Computed values

PBE+D3 run on rock-salt YbS (Fm-3m) (remark: without LO-TO splitting) finished: ω_max(Γ) = 239 1/cm [lab value: zone-centre TO phonon 199 cm⁻¹ (IR)]
r2SCANh run on cubic RuSe₂ finished: volume = 18 Å³/atom [lab value: volume 17.41 Å³/atom (diffraction)]
r2SCAN run on stibnite-type Bi₂S₃ finished: calculated bandgap energy = 1.7 eV [lab value: band gap 1.3 eV (298 K)]
r2SCAN+rVV10 run on chalcopyrite ZnSiP2 (I-42d) finished: aggregate shear modulus = 59.8 GPa, effective isotropic Young modulus Y = 149 GPa, isotropic Poisson's ratio = 0.242, single-crystal elastic constant C11 = 151 GPa, single-crystal elastic constant C12 = 65.1 GPa, single-crystal elastic constant C13 = 70.6 GPa
AM05 run on wurtzite-stannite Cu₂MgS₄Si finished: volume = 18 Å³/atom [lab value: volume 18.83 Å³/atom (293 K, diffraction)]
r2SCAN0 run on CdCl2 (R-3m) finished: calculated direct gap Eg^dir = 6.27 eV [lab value: band gap 6.4 eV (single crystal, near-normal-incidence reflectance)]
optB86b-vdW run on half-Heusler BiLuPt finished: volume = 24 Å³/atom
rev-vdW-DF2 run on antifluorite Mg₂Pb finished: single-crystal elastic constant C33 = 62.3 GPa, single-crystal elastic constant C44 = 27.5 GPa, single-crystal elastic constant C66 = 27.5 GPa [lab value: C44 30.9 GPa]
r2SCAN0 run on InLa₄S₉Sb (P4₁2₁2) finished: cell parameter a = 10.350 Å, c lattice constant = 28.319 Å [lab value: a = 10.273, c = 28.312 Å (293 K, diffraction)]
PET-MAD (a learned potential that was trained on r2SCAN), at its own relaxed structure and not DFT's run on Ag₂O₄W (Pnn2) (remark: in space group Pnnm) finished: volume = 14 Å³/atom
revTPSS run on Ge₃NaP₃ (Pmc2₁) finished: calculated direct gap Eg^dir = 1.56 eV
LAK run on rutile ZnF2 (P42/mnm) finished: aggregate shear modulus = 39.9 GPa, effective isotropic Young modulus Y = 108 GPa, isotropic Poisson's ratio = 0.351, single-crystal elastic constant C11 = 146 GPa, single-crystal elastic constant C12 = 101 GPa, single-crystal elastic constant C13 = 99.4 GPa [lab value: shear modulus 39.4 GPa, Poisson's ratio 0.341 (rutile, 298 K, Hill average of single-crystal constants, ultrasonic pulse), C11 125.5 GPa, C12 91.8 GPa, C13 83 GPa]
vdW-DF3-opt2 run on rhombohedral Bi2Se3 (R-3m) finished: volume = 29 Å³/atom [lab value: volume 28.38 Å³/atom (diffraction)]
PET-MAD (a learned potential that was trained on r2SCAN), at its own relaxed structure and not DFT's run on antifluorite Na₂O finished: ΔHf = -1.4 eV atom⁻¹ [lab value: formation enthalpy -414.22 kJ/mol, or -1.431 eV/atom (298.15 K)]
rev-vdW-DF2 run on spinel Cr₂NiO₄ (Fd3̄m) finished: Ni spin moment = 1.26 μ_B, Cr spin moment = 2.23 μ_B [lab value: Cr2NiO4 (Fddd): ordered moment 1.83 μB (for Ni, 2 K, neutron powder diffraction), ordered moment 1.49 μB (for Cr, 2 K, neutron powder diffraction)]
PBE+U run on scheelite-type MoO₄Pb finished: volume = 16 Å³/atom [lab value: volume 14.90 Å³/atom (diffraction)]
r2SCAN+D3 run on F₂Pb (Fm3̄m) finished: calculated bandgap energy = 4.9 eV [lab value: band gap 5.84 eV (298 K, reflectance)]
PBE run on S₄Tl₃V (I4̄3m) finished: ΔHf = -0.6 eV atom⁻¹
PBE0 run on pyrite-type OsTe₂ finished: calculated direct gap Eg^dir = 1.31 eV
r2SCAN+rVV10 run on rock-salt CsH (Fm-3m) finished: single-crystal elastic constant C33 = 28.9 GPa, single-crystal elastic constant C44 = 4.1 GPa, single-crystal elastic constant C66 = 4.1 GPa
vdW-DF2 run on CaFeSi2O6 (C2/c) finished: Fe spin moment = 3.41 μ_B
PBE+D3 run on B2 NiTi finished: cell parameter a = 2.970 Å [lab value: a = 3.015 Å]
HSE06 run on ZB AsIn finished: frequency of the q = 0 transverse optical mode = 213 1/cm [lab value: zone-centre TO phonon 27.4 meV (optical absorption)]
PBE0 run on FeSi-type GeRu finished: ΔHf = -0.5 eV atom⁻¹